niobium hemicarbide (Nb2C), (10-10)-oriented film, thickness ≈ 11 Å / LDA / WF 3.6 eV
Sc4SSe3Te2, Br_Te defect in a sheet, 1/4 substitution / PBE (remark: doubtful) / WF 5.2 eV
ordered Ta0.5Nb0.5N (11-20) surface (P-6m2, hexagonal), t_film = 8.9 Å / PBEsol / WF 3.8 eV
Ta2VN3 (10-11) surface (P-62m, hexagonal), t_film = 9.6 Å / LDA / WF 4.2 eV
rock-salt LuBi (Fm-3m), (001) surface, 9.3 Å film / LDA (remark: doubtful) / WF 4.2 eV
PbSnGeTe4 (R3m), sheet, 2 layers / LDA (remark: doubtful) / WF 5.4 eV
Pb5SnSe6 (010) surface (C2/m, monoclinic), t_film = 19.3 Å / PBE+rVV10L / WF 4.1 eV
PdIn2, (010) film, about 7 Å thick ({100} on the underlying tetragonal axes) / r2SCAN / WF 4.5 eV
vanadium(IV) sulfide (VS2) (P-3m1, trigonal), 2D form, N = 3 layers / PBE+D3(BJ) / WF 5.5 eV
Hf2ZrS2Se4, Nb_Hf defect (next to 1 S and 5 Se) in a sheet, 1/6 substitution / PW91 / WF 5.4 eV
ordered WGe0.5Si1.5 (010) surface (Amm2, orthorhombic), t_film = 4.6 Å / PBE / WF 4.6 eV
fluorite-type lanthanum dihydride (110) surface, t_film = 4.0 Å / revPBE+D3(BJ) / WF 1.9 eV
WIrO4 (010) surface (Cmmm, orthorhombic), t_film = 6.8 Å / WC / WF 5.7 eV
1T-titanium(IV) selenide, 2D form, 1L / PBE+D3(BJ) / WF 5.3 eV
HfCoNiSi2 (100) surface (I-4m2, tetragonal), t_film = 7.4 Å / PBEsol / WF 4.5 eV
TiAl3-type NbGa3 (100) surface, t_film = 7.7 Å / PBE / WF 4.4 eV
Fe2S3 (R-3c), (0001) surface, 9.1 Å film / r2SCAN+rVV10 (remark: doubtful) / WF 5.2 eV
TaMo2SbN2 (110) surface (P4mm, tetragonal), t_film = 8.7 Å / PBEsol / WF 4.4 eV
Fe5PtNi4 (Pmmm), (110) surface, 8.4 Å film / r2SCAN / WF 4.9 eV
Cu2Al3 (C2/m), (010) surface, 17.5 Å film / r2SCAN / WF 4.1 eV
NbW2SiGe5 (010) surface (Cm, monoclinic), t_film = 4.7 Å / PBE / WF 4.4 eV
Ni2CuSn (100) surface (Ama2, orthorhombic), t_film = 8.6 Å / RPBE / WF 4.4 eV
PtSn4 (110) surface (Ccce, orthorhombic), t_film = 11.2 Å / r2SCAN / WF 4.2 eV [measured: PtSn4 (orthorhombic PtSn4, Ccce): work function = 4.7 eV (film, (010) face, photoemission secondary electron cut-off)]
In2Al5 (100) surface (C2/m, monoclinic), t_film = 8.9 Å / LDA / WF 4.3 eV
RuPtGeSi (001) surface (P21, monoclinic), t_film = 4.9 Å / r2SCAN / WF 4.5 eV
zirconium monosulfide (ZrS), (10-10)-oriented film, ca. 12 Å thick, outermost sulfur exchanged for nitrogen / r2SCAN / WF 2.9 eV
ordered Hf0.5Zr0.5N (110) surface (P4/mmm, tetragonal), t_film = 6.9 Å / PBEsol / WF 2.3 eV
ZrSnTe4 (P2/m, monoclinic), 2D form, 1L / PBE+D3(BJ) / WF 5.1 eV
ordered CoP0.5As0.5 (010) surface (Pmn21, orthorhombic), t_film = 10.4 Å / PBEsol / WF 4.8 eV
ordered NiGe0.5Si0.5 (100) surface (Pmn21, orthorhombic), t_film = 8.5 Å / PBE / WF 4.7 eV
CoNiSi4 (101) surface (P4/mmm, tetragonal), t_film = 6.2 Å / PBE / WF 5.0 eV
PtSeTe (11-20) surface (P3m1, trigonal), t_film = 5.9 Å / PBEsol / WF 5.1 eV